DFT results

As1 Bi1 Mn2 [P$\bar{6}$m2, #187] by SevenNet-l3i5 (machine-learned potential) => lowest zone-centre optic mode frequency (negative when imaginary) 106.5 1/cm
Hf1 Se4 Sn1 [P$\bar{3}$m1, #164] by DFT (PBE) => theoretical minimum direct band gap 0.989 eV
C5 Si4 Ta2 [R$\bar{3}$m, #166] by r2SCAN meta-GGA => electronic density of states near the Fermi level (within about 0.4 eV) 0.167 states/eV per atom
K3PS4 [I-42m] by DFT (PBE) => D$_{calc}$ 1.670 g/cc, ⟨d$_{NN}$⟩ 2.480 Å, unit-cell parameter a 6.826 Å, unit-cell parameter c 11.80 Å, mean bond length between the K site and its 4 nearest neighbours 3.165 Å
Cu4 Ga1 In3 O8 [P2/m, #10], pressurized to 3 GPa by DFT (PBEsol) => volume 12.7 Å³/atom
Nb1 S4 W1 [P$\bar{6}$m2, #187] by GFN1-xTB (tight binding) => volume 16.8 Å³/atom
Cd3 Se1 Te2 [C2, #5], (001) biaxial strain, ε$_∥$ = +3%, ε$_⊥$ = 0 by vdW-DF-cx => theoretical E$_g$ 0.00 eV
B2 Co2 Mn1 Ni1 [Cm, #8] by DFT (PBE) => net spin moment 0.56 μB per atom
Ge4 S3 Se5 [C2, #5], -2% (001) biaxial strain by optB88-vdW => strain energy E$_s$ 4.556 meV per atom, mean biaxial stress (tension positive) -1.449 GPa
L12 TiAl3 [Pm-3m] by DFT (PBEsol) => volume 15.4 Å³/atom
Si2 Sn1 [Imma, #74], pressurized to 3 GPa by DFT (PBEsol) => unit-cell parameter a 3.959 Å, b-axis lattice constant 12.18 Å, unit-cell parameter c 5.757 Å, D$_{calc}$ 4.184 g/cc, ⟨d$_{NN}$⟩ 2.400 Å, minimum distance from Sn to any other atom 2.556 Å
ZnGeN2 [R-3m] by PET-OMAD-S (machine-learned potential) => volume 9.5 Å³/atom [lab value: ZnGeN2 (Pna21): volume 11.40 Å³/atom (diffraction)]